First-principles data

crystal; symmetry; case; functional; volume [Å³ per atom]; measured
GaAl7As8; P-4m2; +3% biaxial strain in the (001) plane; GFN1-xTB (tight binding); 22.4; -
Na2O; Pn-3m; at 2 GPa; PET-OMat-S (machine-learned potential); 20.3; Na2O (Fm-3m) at ambient pressure: volume 14.25 Å³/atom (diffraction)
orthorhombic TiZrO₄; No. 65; -1.5% uniaxial strain along [001]; DFT (PBE); 11.8; -
alpha-AlLi₃H₆; -; +3% uniaxial strain along [0001]; PET-OMAD-S (machine-learned potential); 8.7; unstrained AlLi3H6 (R-3): volume 8.94 Å³/atom (diffraction)
tetragonal ZrHfSe₄; No. 119; -; DFT (PBEsol); 25.3; -
trigonal Ga₂In₂SSe₃; No. 156; -; PET-MAD-S 1.6+D3(BJ) (machine-learned potential); 25.9; -
B1 ScP; -; -; DFT (PBE); 18.8; volume 18.74 Å³/atom (diffraction)
cubic CsPbCl3; Pm-3m; -; r²SCAN+D3(BJ); 35.7; volume 35.22 Å³/atom (diffraction)
NiWO4; P2/c; +1.5% biaxial strain in the (001) plane; PET-OMat-S (machine-learned potential); 11.4; unstrained NiWO4 (P2/c): volume 10.65 Å³/atom (diffraction)
andalusite (Al₂SiO₅); -; -; MACE-MPA-0+D3(BJ) (machine-learned potential); 10.9; volume 10.71 Å³/atom (295 K, diffraction)
monoclinic CuNa₂F₄; No. 14; -1.5% biaxial strain in the (100) plane; PET-OMat-S (machine-learned potential); 12.6; unstrained CuNa2F4 (P21/c): volume 12.26 Å³/atom (diffraction)
monoclinic Al₁₀Co₃PtRh; No. 6; +1.5% biaxial strain in the (001) plane; PET-OMAD-S (machine-learned potential); 15.8; -
Bi4AsO4Br; C2/m; -3% uniaxial strain along [100]; SevenNet-0 (machine-learned potential); 19.4; -
rhombohedral Zr₂Hf₂CN₃; No. 160; +3% uniaxial strain along [0001]; PET-OMat-S (machine-learned potential); 12.3; -
tau-MnAl; -; -; DFT (PBE); 13.2; -
Al2AsN; P4/mmm; -4.5% uniaxial strain along [100]; PET-MAD-S 1.6 (machine-learned potential); 13.2; -